Formula & Space group & System & Functional & Remark & Result & measured \\
\hline
cubic V$_{6}$RuPd & Pm$\bar{3}$ & neutral palladium vacancy (Vac$_{Pd}$), 32-atom cell & PBEsol & - & density of states within about 0.4 eV of the Fermi level 1.052 states/eV per atom & - \\
A15 trivanadium silicide & Pm$\bar{3}$n & silicon-site chromium (Cr$_{Si}$), 1 in 8 & PBEsol & - & density of states within about 0.4 eV of the Fermi level 1.145 states/eV per atom & - \\
211 MAX phase chromium aluminum carbide & - & aluminum-site iridium (Ir$_{Al}$), 1 in 8 & r2SCAN & - & density of states within about 0.4 eV of the Fermi level 0.589 states/eV per atom; spin polarisation near the Fermi level 7.82 %; net spin moment of the cell 14.83 μB; largest spin moment on one atom 1.385 μB & - \\
Ti$_{2}$AlC MAX phase & - & carbon-site fluorine (F$_{C}$), 1 in 8 & SOGGA & - & density of states within about 0.4 eV of the Fermi level 0.456 states/eV per atom & - \\
tetragonal CoAl$_{2}$ & P4/mmm & - & WC & - & density of states within about 0.4 eV of the Fermi level 0.451 states/eV per atom & - \\
TiCr2Mn & F-43m & neutral Cr-on-Ti antisite, 32-atom cell & HSE06 & - & density of states within about 0.4 eV of the Fermi level 0.544 states/eV per atom & - \\
hexagonal VRh$_{3}$ & P6$_{3}$/mmc & - & r2SCAN+SOC & - & density of states within about 0.4 eV of the Fermi level 0.715 states/eV per atom & - \\
Sc6P3As2Sb & P-1 & Hf substituting for Sc (next to 2 As, 3 P and 1 Sb), 1 in 18 & r2SCAN+SOC & - & density of states within about 0.4 eV of the Fermi level 0.153 states/eV per atom & - \\
cubic Cr$_{2}$Al$_{3}$ & P4$_{1}$32 & - & mBEEF & - & density of states within about 0.4 eV of the Fermi level 0.718 states/eV per atom & - \\
Ni8InSn2 & Immm & neutral In-on-Sn antisite, 33-atom cell & r2SCAN+rVV10 & - & density of states within about 0.4 eV of the Fermi level 0.901 states/eV per atom & - \\
rhombohedral Ti$_{3}$Co$_{4}$Cu & R$\bar{3}$m & neutral cobalt vacancy (V$_{Co}$) (next to 6 Co, 1 Cu and 7 Ti), 32-atom cell & r2SCAN & - & density of states within about 0.4 eV of the Fermi level 0.611 states/eV per atom & - \\
trigonal Sc$_{6}$RuP$_{2}$ & P31m & neutral scandium vacancy (V$_{Sc}$) (12-fold site), 27-atom cell & r2SCAN+D3(BJ)-ATM & - & density of states within about 0.4 eV of the Fermi level 0.824 states/eV per atom & - \\
C15 NbCo$_{2}$ & - & niobium-site lutetium (Lu$_{Nb}$), 1 in 8 & HSE12s & doubtful: the cell isn't fully relaxed & density of states within about 0.4 eV of the Fermi level 0.615 states/eV per atom; spin polarisation near the Fermi level -14.26 %; net spin moment of the cell 36.09 μB; largest spin moment on one atom 2.357 μB & - \\
fct CoPt & - & - & PBEsol & - & density of states within about 0.4 eV of the Fermi level 1.175 states/eV per atom; spin polarisation near the Fermi level -53.35 %; largest spin moment on one atom 1.851 μB & ordered moment = 1.7 μB (for Co, on a powder) \\
fcc rhodium & - & substitutional iridium dopant (Ir$_{Rh}$), 1 in 27 & r2SCAN & - & density of states within about 0.4 eV of the Fermi level 1.343 states/eV per atom & - \\
A15 Ti3Ir & Pm-3n & Co substituting for Ti, 1 in 24 & HSEsol & - & density of states within about 0.4 eV of the Fermi level 0.771 states/eV per atom & - \\